DFT results

| formula | space group | case | measured | functional | remark | result |
|---|---|---|---|---|---|---|
| TaTiSi4 | P2/c | biaxially strained by +1.5% in the (100) plane | - | PET-OMat-S (machine-learned potential) | - | volume 14.8 Å³ per atom |
| CsEuTe2 | P63/mmc | - | - | DFT (r2SCAN) | - | density of states within about 0.2 eV of the Fermi level 0.802 states/eV per atom; spin polarisation near the Fermi level 76.89 %; largest spin moment on one atom 6.287 μB |
| KBaAs | F-43m | - | - | DFT (LDA) | - | volume 36.6 Å³ per atom |
| Au8Zn2Al | C2/m | -2% biaxial strain in the (100) plane | - | PET-OMat-S (machine-learned potential) | - | volume 17.1 Å³ per atom |
| lacunar spinel Nb4GaS8 | - | pressure: 2 GPa | Nb4GaS8 (F-43m) at ambient pressure: volume 19.14 Å³/atom (293 K, diffraction) | DFT (r2SCAN) | - | volume 19.0 Å³ per atom |
| RhSbTe | Pmn21 | - | - | MACE-MPA-0 (machine-learned potential) | - | shear modulus (Hill average) 51.48 GPa; Young's modulus (Hill average) 131.8 GPa; Poisson's ratio (Hill average) 0.280; longitudinal speed of sound in a polycrystal 4.507 km/s; transverse speed of sound in a polycrystal 2.490 km/s; elastic Debye temperature 288.4 K |
| ScFeGe | I4/mmm | collinear AFM, moments changing sign from one (100) plane to the next | - | SOGGA11 | - | net magnetic moment 0.00 μB per atom |
| AuSbTe2 | Amm2 | - | - | PET-MAD-S 1.6 (machine-learned potential) | without LO-TO splitting | highest zone-center phonon frequency 133 cm⁻¹ |
| K2Cd | P6/mmm | - | - | RPA@r2SCAN | - | formation energy 0.13 eV per atom |
| BeCuGaTe3 | Cc | - | - | DFT (r2SCAN) | - | formation energy -0.37 eV per atom |
| UCuP2 | P4/nmm | - | UCuP2 (I4/mmm): saturation moment per atom 0.245 μB (single crystal, magnetisation) | OFR2 | - | net magnetic moment 0.55 μB per atom |
| Fe3Ni2 | P-3m1 | on the lattice of Al3Ni2 | - | DFT (r2SCAN) | - | mean distance to the nearest neighbour 2.404 Å; mean distance from the Fe site to its first shell of neighbours 2.606 Å |